Computed values

ScInAl2N4 (C2/m), (010) surface, 6.1 Å film by r²SCAN+rVV10 => theoretical band-gap energy 0.9 eV
bismuth diselenide (BiSe2) (C2/m) by TASK => theoretical band-gap energy 1.5 eV
H1 I1 Se1 Zr1 (R3m) by HSE12s => theoretical band-gap energy 2.3 eV
Pd5 Rh1 (Cmmm) by HISS => theoretical band-gap energy 0.0 eV
Ge1 Hf1 Ir1 (P6_3mc) by LDA => theoretical band-gap energy 0.0 eV; vs experiment: Ge1 Hf1 Ir1 (Pnma): band gap = 0 eV (a metal, no gap)
Fe1 Ge2 Nb1 (P4/nmm) by r²SCAN => theoretical band-gap energy 0.0 eV
(101) Ni3 Pt2 surface (I4/mmm), 10.6 Å film by HSE06 => theoretical band-gap energy 0.0 eV
Mg1 Si1 Sr1 (Pnma) by TASK => theoretical band-gap energy 0.7 eV
Ba2PI (R-3m), (11-20) surface, 4.7 Å film by HSE06 => theoretical band-gap energy 2.0 eV
Ag1 Cu3 S8 Sn2 Zn2 (P1) by r²SCAN-L (remark: doubtful: the gap is so narrow that the bands may be crossed or inverted) => theoretical band-gap energy 0.0 eV
(001) Br1 I2 La1 surface (P2_1/m), 15.0 Å film by GW (G0W0 from r²SCAN) => theoretical band-gap energy 5.5 eV
(010) ordered K0.5Na0.5C surface (Pnma), 8.2 Å film by HSE06 => theoretical band-gap energy 4.6 eV
Ba6HfZr3O14 (Amm2) by HSE06 => theoretical band-gap energy 4.8 eV
(100) Fe3 Ni2 Pt1 surface (Pmma), 7.3 Å film by r²SCAN => theoretical band-gap energy 0.0 eV
(110) Cs1 Fe2 Se3 surface (Cmcm), 22.1 Å film by PBEsol => theoretical band-gap energy 0.0 eV
(110) Fe1 Ga1 Mn2 surface (F-43m), 4.0 Å film by HSE06 => theoretical band-gap energy 0.0 eV
(110) Au1 Mg1 Pd1 Y1 surface (F-43m), 7.2 Å film by PBEsol => theoretical band-gap energy 0.0 eV
(001) marcasite-type nickel diselenide surface, 3.6 Å film by PBEsol+DMFT => theoretical band-gap energy 0.0 eV
Ag1 Mg6 Pt2 (P-3m1) by r²SCAN+SOC => theoretical band-gap energy 0.0 eV
(100) Ge1 In1 Mg2 Sr1 surface (I4mm), 4.5 Å film by MVS => theoretical band-gap energy 0.0 eV
BaPdInSn2, (100) film, about 10 Å thick (on the ordered crystal's own axes), with Al for the outermost In by HSE06 => theoretical band-gap energy 0.0 eV
Sr2IrPtGa4 (Pm) by r²SCAN => theoretical band-gap energy 0.0 eV
I2 Mg1 S2 Sr2 (I4/mmm) by PBEsol => theoretical band-gap energy 2.2 eV
Pt2 Rh1 Ta3 (P4/mmm) by r²SCAN => theoretical band-gap energy 0.0 eV